Q: What does PBEsol give for Zr4CN2 [I4/mmm] (+3% uniaxial strain along [110])?
A: The lattice constant a is 4.613 Å, the lattice constant c is 9.235 Å, the density is 6.849 g/cm³, the mean distance to the nearest neighbour is 2.262 Å, the shortest distance from Zr to its first shell of neighbours is 2.201 Å and the longest distance from Zr to its first shell of neighbours is 2.309 Å.

Q: What does PBEsol give for Al$_{3}$La$_{3}$N$_{2}$O$_{6}$ [No. 8] (-1.5% [010] uniaxial strain)?
A: The lattice constant a is 12.20 Å, the lattice constant b is 5.758 Å, the lattice constant c is 7.177 Å, the density is 4.980 g/cm³, the mean distance to the nearest neighbour is 1.910 Å and the shortest distance from La to its first shell of neighbours is 2.299 Å.

Task: estimate the rVV10 result for MoWS$_{2}$Te$_{2}$ [No. 187] (-1.5% [1$\bar{1}$00] uniaxial strain).
Answer: lattice constant a 3.356 Å, lattice constant c 13.47 Å, density 7.500 g/cm³, mean distance to the nearest neighbour 2.599 Å, shortest distance from Te to its first shell of neighbours 2.728 Å and longest distance from Te to its first shell of neighbours 2.737 Å

Q: What does PBEsol give for Hf$_{2}$SnPbO$_{6}$ [No. 123]?
A: The lattice constant a is 4.101 Å, the lattice constant c is 8.201 Å, the density is 9.378 g/cm³ and the mean distance to the nearest neighbour is 2.218 Å.

Task: estimate the PBE result for LiSbO3 [R-3].
Answer: lattice constant a 5.274 Å, lattice constant c 14.78 Å, density 4.946 g/cm³, mean distance to the nearest neighbour 2.020 Å, shortest distance from O to its first shell of neighbours 2.008 Å and longest distance from O to its first shell of neighbours 2.066 Å
As measured, LiSbO3 (R-3) has c = 14.57 Å (powder).

Task: estimate the PBEsol result for TiNaNBr [No. 160] ((11$\bar{2}$0) in-plane biaxial strain of +1%).
Answer: lattice constant a 3.327 Å, lattice constant c 20.24 Å, density 4.260 g/cm³, mean distance to the nearest neighbour 2.360 Å, shortest distance from Na to its first shell of neighbours 2.584 Å and longest distance from Na to its first shell of neighbours 2.605 Å

Task: estimate the r2SCAN result for cinnabar mercury telluride (remark: doubtful).
Answer: lattice constant a 4.673 Å

Q: What does PBEsol give for Ni$_{12}$Fe$_{3}$Mn [No. 123]?
A: The lattice constant a is 3.495 Å, the lattice constant c is 13.97 Å, the density is 9.014 g/cm³, the mean distance to the nearest neighbour is 2.459 Å, the shortest distance from Ni to its first shell of neighbours is 2.449 Å and the longest distance from Ni to its first shell of neighbours is 2.496 Å.

Q: What does PBE+D3(BJ) give for Al$_{3}$In$_{3}$N$_{4}$P$_{2}$ [No. 156]?
A: The lattice constant a is 3.231 Å, the lattice constant c is 20.30 Å, the density is 4.915 g/cm³ and the mean distance to the nearest neighbour is 2.125 Å.

Q: What does PBE give for LaB$_{2}$C$_{2}$ [No. 127]?
A: The lattice constant a is 5.402 Å, the lattice constant c is 3.983 Å, the density is 5.274 g/cm³, the mean distance to the nearest neighbour is 1.798 Å, the shortest distance from La to its first shell of neighbours is 2.842 Å and the longest distance from La to its first shell of neighbours is 2.889 Å.
In experiments on LaB2C2 (P4/mbm), a = 5.402, c = 3.959 Å (diffraction).

Task: estimate the PBEsol result for cesium lead chloride (CsPbCl$_{3}$) [No. 160] ((0001) in-plane biaxial strain of +0.5%).
Answer: lattice constant a 7.977 Å, lattice constant c 9.654 Å, density 4.180 g/cm³, mean distance to the nearest neighbour 3.025 Å, shortest distance from Cs to its first shell of neighbours 3.887 Å and longest distance from Cs to its first shell of neighbours 4.028 Å
Experimentally, unstrained CsPbCl3 (cubic perovskite, Pm-3m) has a density of 4.168 g/cm³ (323 K, X-ray density).

Q: What does PBE give for Y3LuO6 [R3] (+1.2% biaxial strain in the (0001) plane)?
A: The lattice constant a is 5.832 Å, the lattice constant c is 14.94 Å, the density is 6.084 g/cm³, the mean distance to the nearest neighbour is 2.241 Å, the shortest distance from Y to its first shell of neighbours is 2.248 Å and the longest distance from Y to its first shell of neighbours is 2.368 Å.

Q: What does PBE give for Al$_{5}$AgS$_{8}$ [No. 216]?
A: The lattice constant a is 10.19 Å, the density is 3.135 g/cm³, the mean distance to the nearest neighbour is 2.362 Å, the shortest distance from Al to its first shell of neighbours is 2.357 Å and the longest distance from Al to its first shell of neighbours is 2.539 Å.
Experiment gives Ag0.5Al2.5S4 (alloy, spinel, Fd-3m) a density of 3.26 g/cm³ (X-ray density).

Q: What does PBE+U give for KCrMnO4 [Pnma]?
A: The lattice constant a is 9.331 Å, the lattice constant b is 2.970 Å and the lattice constant c is 12.16 Å.

Q: What does PBE+D3(BJ) give for Al$_{2}$Ga$_{5}$InSe$_{8}$ [No. 156] ((0001) in-plane biaxial strain of +1.5%)?
A: The lattice constant a is 3.852 Å, the lattice constant c is 31.95 Å, the density is 4.648 g/cm³, the mean distance to the nearest neighbour is 2.506 Å, the shortest distance from Ga to its first shell of neighbours is 2.455 Å and the longest distance from Ga to its first shell of neighbours is 2.615 Å.

Q: What does PBE+D3(BJ) give for BiSbTe$_{3}$ [No. 160]?
A: The lattice constant a is 4.330 Å, the lattice constant c is 30.04 Å, the density is 7.286 g/cm³, the mean distance to the nearest neighbour is 3.063 Å, the shortest distance from Sb to its first shell of neighbours is 3.013 Å and the longest distance from Sb to its first shell of neighbours is 3.161 Å.